Computed values

Q: What does r2SCAN+rVV10 give for LiCdIn3Bi4 intermetallic (P-43m)?
A: The volume per atom is 34.0 Å³/atom.

Task: estimate the r2SCAN+rVV10 result for InGaS (indium gallium sulfide) (Cmcm).
Answer: volume per atom 23.1 Å³/atom

Q: What does r2SCAN+U+rVV10 give for Mn2SnSiO6 (Cmmm)?
A: The volume per atom is 11.2 Å³/atom.

In the lab, RbFeO2 (Pbca) shows a volume of 16.86 Å³/atom (298 K, diffraction).
Q: What does r2SCAN+U give for rubidium ferrite (RbFeO2) (R-3c)?
A: The volume per atom is 17.1 Å³/atom.

Q: What does r²SCAN give for ZrNbAl intermetallic (P63/mmc)?
A: The volume per atom is 18.8 Å³/atom.

Q: What does r2SCAN+rVV10 give for RhC2O5 (Pca21)?
A: The volume per atom is 12.7 Å³/atom.

Q: What does r²SCAN give for Ca3RuCu2 intermetallic (Cmcm)?
A: The volume per atom is 23.8 Å³/atom.

Task: estimate the r²SCAN result for Sn4Si (tin silicide) (P-1).
Answer: volume per atom 32.2 Å³/atom